Calculated properties

VSe (space group P63/mmc), +1% biaxial strain in the (0001) plane by HSE06 (remark: not the ground state) => net magnetization 1.50 Bohr magnetons per atom
FeNi9Cu2 (space group P4/mmm), -2.4% uniaxial strain along [001] by r²SCAN => net magnetization 0.71 Bohr magnetons per atom
Ba3V2O3S4 (space group No. 173) by HSE06 => net magnetization 0.17 Bohr magnetons per atom
UNi5Si3 (space group No. 123) by PBEsol+SOC (remark: doubtful) => net magnetization 0.00 Bohr magnetons per atom
VMoMnGe (space group No. 216) by SCAN (remark: not the ground state; doubtful) => net magnetization 0.50 Bohr magnetons per atom
BiTiF6 (space group R-3), -0.75% uniaxial strain along [0001] by r²SCAN => net magnetization 0.12 Bohr magnetons per atom
Cr3Au5 (space group No. 65), at p = 2 GPa by PBEsol (remark: not the ground state) => net magnetization 1.49 Bohr magnetons per atom
ZrMn6Ge6 (space group P6/mmm), spins parallel by PBEsol => net magnetization 0.89 Bohr magnetons per atom
UPS (space group No. 129) by WC => net magnetization 0.65 Bohr magnetons per atom; vs observed: saturation moment per atom 0.3467 μB (5 K, spontaneous moment from easy-axis magnetisation)
TiMnFe4 (space group No. 216) by rSCAN (remark: doubtful) => net magnetization 1.89 Bohr magnetons per atom
Y2MnFe3Ge4 (space group No. 21) by vdW-DF2 => net magnetization 0.44 Bohr magnetons per atom
Ca2VO4 (space group I4/mmm) by PBEsol+SOC => net magnetization 0.11 Bohr magnetons per atom
Hf4MnFe3 (space group No. 123), at p = 2 GPa by r²SCAN => net magnetization 0.05 Bohr magnetons per atom
Tl4MnSnF12 (space group No. 166), at p = 8 GPa by r²SCAN => net magnetization 0.17 Bohr magnetons per atom
Mn3Al2Sn (space group Cmmm) by rVV10 => net magnetization 1.15 Bohr magnetons per atom
U2O2Cl5 (space group No. 65) by TASK => net magnetization 0.33 Bohr magnetons per atom
Mn4HgGaC2 (space group No. 187), ferromagnetic (11-20) planes stacked antiferromagnetically by r²SCAN => net magnetization 0.00 Bohr magnetons per atom
FeNi3 (space group No. 139), in the FePd3 lattice by PBEsol => net magnetization 1.24 Bohr magnetons per atom; vs observed: unstrained FeNi3 (Cu3Au type, Pm-3m): saturation moment per atom 1.2 μB (0 K, ordered state)
Cs2MnCl5Br (space group No. 107), ++− spin pattern by BLYP => net magnetization 0.11 Bohr magnetons per atom
Sr2CoZnO2S2 (space group P3m1) by HSE06 => net magnetization 0.38 Bohr magnetons per atom
PtFe6Ni7 (space group P4/mmm), at 4.5 GPa by PBEsol => net magnetization 1.41 Bohr magnetons per atom
NiAgPd2Au2 (space group No. 156), in the NiAgPd2In2 lattice by r²SCAN => net magnetization 0.16 Bohr magnetons per atom
Fe2NiPtGe8 (space group No. 71), in the Fe2CoNiGe8 lattice by r²SCAN => net magnetization 0.17 Bohr magnetons per atom
MnIrCoSn (space group No. 216) by WC => net magnetization 1.25 Bohr magnetons per atom
CrMnO2F2 (space group Cmmm) by LDA => net magnetization 1.17 Bohr magnetons per atom
TiPt2Al4 (space group No. 166) by r²SCAN => net magnetization 0.13 Bohr magnetons per atom
CuGeF4 (space group No. 15), in the MnGeF4 lattice by HSE06 => net magnetization 0.17 Bohr magnetons per atom
Pb2CoSbO6 (space group Fm-3m) by r²SCAN (remark: doubtful: the cells may be in different spin or electronic states, so their differences needn't come from the stated change) => net magnetization 0.40 Bohr magnetons per atom
NiGeO3 (space group No. 63) by r²SCAN => net magnetization 0.40 Bohr magnetons per atom
PtNO2F6 (space group No. 65), under uniaxial strain of -0.8% in the [010] direction by LDA => net magnetization 0.10 Bohr magnetons per atom
BaSrCo4O8 (space group P-3) by r²SCAN => net magnetization 0.00 Bohr magnetons per atom
antiperovskite FeCo3N, +2.4% [110] uniaxial strain, lateral dimensions fixed by SCAN => net magnetization 1.60 Bohr magnetons per atom